DFT results

PBEsol gives TiHfCN in P4/mmm a volume of 10.8 Å³ per atom. PBE gives GeSiO4 in C2 (uniaxially strained by +0.75% along [100]) a volume of 16.0 Å³ per atom. r2SCAN gives δ′-NbN in P6_3/mmc (uniaxially strained by +2% along [0001]) a volume of 11.0 Å³ per atom. Measurements on unstrained NbN (P63/mmc) find a volume of 10.55 Å³/atom (diffraction). PBEsol predicts that SnGe3Te4 in Cm has a volume of 27.2 Å³ per atom. PBEsol gives Sn5Ge11 in P3m1 (under 1 GPa pressure) a volume of 26.0 Å³ per atom. PBEsol gives Pb2SSe in R-3m a volume of 27.5 Å³ per atom. PBEsol gives NiAs-type MnSe in P63/mmc a volume of 17.6 Å³ per atom. Experiment gives MnSe (P63mc) a volume of 24.70 Å³/atom (diffraction). PBEsol gives Cs2NaGaCl6 in P4/mmm a volume of 27.4 Å³ per atom. LDA gives trigonal LiNbO3 (-1.5% isotropic strain within the (10-10) plane) a volume of 10.0 Å³ per atom. As measured, unstrained LiNbO3 (R3c) has a volume of 10.55 Å³/atom (diffraction). PBEsol predicts that La2Au4GaSb in R-3m (-1.2% biaxial strain in the (10-10) plane) has a volume of 22.1 Å³ per atom. PET-MAD-S 1.6 (machine-learned potential) gives Sr2TiZrO6 in P4/mmm a volume of 13.1 Å³ per atom. rigid-ion Morse (force field) gives ferroelectric orthorhombic ZrO2 (-3.6% isotropic strain within the (100) plane) a volume of 10.9 Å³ per atom. In experiments on unstrained ZrO2 (Pca21), the volume is 11.28 Å³/atom (diffraction). PET-MAD-S 1.6 (machine-learned potential) predicts that LiBeSb in P6_3/mmc has a volume of 19.7 Å³ per atom. Experiment gives LiBeSb (P63mc) a volume of 16.78 Å³/atom (diffraction). PBEsol gives MgCdZn2O4 in P3m1 (uniaxially strained by +2.25% along [11-20]) a volume of 12.9 Å³ per atom. PBE predicts that Mn2AlNbS6 in R3 has a volume of 18.1 Å³ per atom. PET-OMAD-S (machine-learned potential) gives η-Ta2N3 in Pnma a volume of 9.8 Å³ per atom. PBE gives Na3SbSeS3 in R3m (-1.5% biaxial strain in the (0001) plane) a volume of 24.4 Å³ per atom. PBEsol gives ScGa3O6 in Cm a volume of 11.2 Å³ per atom. PBEsol gives RuCoNiSi6 in I4mm (under 6 GPa pressure) a volume of 12.9 Å³ per atom. PBE+D2 gives CdZrCSe in P3m1 (uniaxially strained by +2% along [0001]) a volume of 22.4 Å³ per atom. LDA predicts that high quartz (SiO2) (uniaxially strained by +1.5% along [1-100]) has a volume of 13.5 Å³ per atom. When unstrained SiO2 (P6222) is measured, the volume is 13.23 Å³/atom (diffraction). PBE gives MnFeNi6 in P4/mmm a volume of 11.3 Å³ per atom. PET-OMat-S (machine-learned potential) predicts that SiGe in P-6m2 (+1% uniaxial strain along [11-20]) has a volume of 22.1 Å³ per atom. PET-MAD-S 1.6 (machine-learned potential) predicts that WTi3Si4 in Pmm2 (uniaxially strained by -1.5% along [001]) has a volume of 14.6 Å³ per atom.